| Formula | Symmetry | System | Theory | Remark | Result | experiment |
|---|---|---|---|---|---|---|
| RbK2Mn2F7 | I4/mmm | +1.5% biaxial strain in the (001) plane, other dimensions held | DFT-PBE | not the ground state | lowest zone-centre optic mode frequency (negative when imaginary) 55.26 cm-1 | - |
| Nb₂O₅ (niobia) | #25 | - | PET-OMat-S (machine-learned potential) | - | mean atomic volume 13.0 Å^3/atom | Nb2O5 (C2/c): volume = 11.91 Å³/atom (diffraction) |
| MgY2O4 | I4/mmm | - | DFT-HSE06 | - | calculated VBM–CBM gap 4.60 eV | - |
| TcN (technetium mononitride) | #194 | - | DFT-PBEsol | - | ΔH_f -0.12 eV atom⁻¹ | - |
| GeO₂ (germanium oxide) | #205 | - | DFT-PBEsol | - | longitudinal wave velocity of the polycrystalline aggregate 8.336 km/s; transverse elastic wave velocity in the polycrystal 4.808 km/s; Debye temperature from elastic wave velocities 772.1 K | GeO2 (amorphous): longitudinal speed of sound = 3510 m/s, or 3.51 km/s, transverse speed of sound = 2.21 km/s (290 K), Debye temperature = 309 K (low-temperature limit) |
| Cs₂SeBr₆ (cesium hexabromoselenate(IV)) | #225 | -1.2% strain applied along the [111] axis | DFT-PBEsol | - | static k value 8.1 | - |
| cubic barium difluoride | - | - | DFT-PBE | - | static k value 8.8 | static permittivity = 7.33 (fluorite) |
| Hf₂OS₃ | #4 | - | DFT-PBE | - | electron effective mass m* 0.88 m_e | - |
| strontium nickel chromium oxide SrNi₂Cr₂O₈ | #1 | - | PBE+U | - | mean atomic volume 12.2 Å^3/atom | - |
| MoSSe₃W | #156 | +3% strain along [0001], no Poisson relaxation | GFN1-xTB (tight binding) | doubtful: it relaxed to a cell whose proportions differ from the given one's by over 8% | electron effective mass m* 0.92 m_e | - |
| niobium chromium nitride Nb₄CrN₅ | #12 | - | DFT-HSE06 | - | magnetization M 0.23 μ_B/atom | - |
| SnSi3C4 | Amm2 | -0.8% uniaxial strain along [100] | DFT (LDA) | - | directionally averaged hole effective mass (harmonic mean) 0.467 m_e | - |
| BaBiFeO₆Pb | #216 | ferromagnetic (001) planes stacked antiferromagnetically | DFT-PBE | doubtful: it includes the strain energy of another functional's geometry | relative energy vs. the run started from ferromagnetic order -36.91 meV per Fe atom | - |
| scandium yttrium aluminum nitride ScYAlN₃ | #107 | - | mBJ | - | electron effective mass m* 0.37 m_e | - |
| BGa₂N₃ | #146 | - | PET-MAD-S 1.6 (machine-learned potential) | - | bulk elastic modulus 238 GPa | - |
| cadmium zinc telluride CdZnTe₂ | #115 | +0.8% strain applied along the [001] axis | PBEsol+D3(BJ) | - | directionally averaged hole effective mass (harmonic mean) 0.184 m_e; strain-induced change in total energy 0.255 meV/atom; uniaxial stress (tension positive) 0.269 GPa | - |
| HfZr2NbO8 | I-4 | -2% uniaxial strain along [001] | MACE-MPA-0 (machine-learned potential) | - | strain-induced change in total energy 4.433 meV/atom; uniaxial stress (tension positive) -6.380 GPa | - |
| Ge₅Si₄Sn | #82 | +0.8% strain applied along the [001] axis | HSE06@PBE | - | calculated lowest direct bandgap 1.711 eV | - |
| Ga6Te3Se2S | - | sheet, +1.5% uniaxial strain along a shortest lattice vector | DFT-PBE | doubtful | electron affinity χ 4.50 eV | - |
| tungsten molybdenum nitride W₂MoN₃ | #156 | (0001) plane strained biaxially by -2% | AM05 | doubtful | strain-induced change in total energy 13.74 meV/atom | - |
| β-zirconium nitride iodide | - | (0001) plane strained biaxially by -1.5% | r2SCAN+rVV10 | - | calculated lowest direct bandgap 2.047 eV | - |
| CuFNSc | #156 | - | BLYP | - | lowest zone-centre optic mode frequency (negative when imaginary) -104.8 cm-1 | - |
| Ge₂HfO₈W | #35 | - | MACE-MPA-0 (machine-learned potential) | - | G_Hill 96.86 GPa; aggregate Young's modulus Y (VRH) 247.5 GPa | - |
| LiGaTe2 | P4/mmm | - | DFT-PBEsol | - | mean atomic volume 23.8 Å^3/atom | - |
| scandium indium gallium nitride Sc₂InGaN₄ | #47 | - | DFT-PBE | - | density 5.939 g/cm³; average nearest-neighbour interatomic distance 2.210 Å | - |
| MnSeTeZn | #166 | in the ferromagnetic phase | DFT-r2SCAN | - | density of states within about 0.4 eV of the Fermi energy 0.339 states/eV per atom; near-E_F spin polarization -9.37 %; maximum local spin moment 4.267 Bohr magnetons | - |
| BaHfS₃ (barium hafnium sulfide) | #194 | - | rev-vdW-DF2 | doubtful: it includes the strain energy of another functional's geometry | ΔH_f -1.97 eV atom⁻¹ | - |
| rock-salt magnesium selenide | - | - | DFT-PBE | without LO-TO splitting | ω_max(Γ) 174 cm-1 | - |
| indium gallium selenide InGaSe₂ | - | freestanding sheet | rSCAN | - | electron effective mass m* 0.17 m_e | - |
| SnO₂ (stannic oxide) | #180 | - | r2SCAN+D3(BJ) | doubtful: it includes the strain energy of another functional's geometry | ΔH_f -1.41 eV atom⁻¹ | SnO2 (tetragonal, P42/mnm): formation enthalpy = -580.7 kJ/mol (298 K) |
| copper tin arsenide Cu₄SnAs | #99 | - | DFT (LDA) | doubtful: it includes the strain energy of another functional's geometry | ΔH_f 0.04 eV atom⁻¹ | - |
| Sc2YN3 | Immm | on the lattice of Sc2InN3 | DFT-PBE | - | lowest zone-centre optic mode frequency (negative when imaginary) 177.9 cm-1 | - |